Calculations on BeZnO$_2$ (P3m1) (under biaxial strain of +1.5% in the (0001) plane, other dimensions fixed) with PBE yield an average nearest-neighbor distance of 1.745 angstrom, a shortest Be–neighbor distance in the first coordination shell of 1.601 angstrom and a longest Be–X distance (X = first-shell neighbor) of 1.820 angstrom.
With r2SCAN, we obtain for Bi$_2$YScO$_6$ (P3m1) a formation energy per atom of -2.5 eV/atom.
With PBE, we obtain for ScIn$_3$O$_6$ (R3) (+0.8% isotropic strain within the (0001) plane) a strain component in the direction normal to (0001) of -0.774 %.
Calculations on a 2D sheet of PdSe$_2$ with HSE06@PBE yield a theoretical direct band gap of 2.303 eV.
With PBE, we obtain for ordered W$_{0.5}$Mo$_{0.5}$N (P3m1) (-2% isotropic strain within the (10$\bar{1}$0) plane) an electronic density of states near the Fermi level (within about 0.2 eV) of 0.686 states/eV per atom and a half-trace of the in-plane stress tensor (compression negative) of -7.226 GPa.
Calculations on FeRuP (Amm2) with RPBE yield a magnetic moment per atom of 0.8 μB per atom.
With LDA, we obtain for NiAs-type CrSb (P63/mmc) (+1% uniaxial strain along [11-20]) a theoretical electronic band gap of 0.0 eV. When unstrained CrSb (P63/mmc) is measured, the band gap is 0 eV (metallic, no gap).
With LDA, we obtain for ordered CdSe$_{0.75}$S$_{0.25}$ (P$\bar{4}$3m) a theoretical direct band gap of 0.379 eV.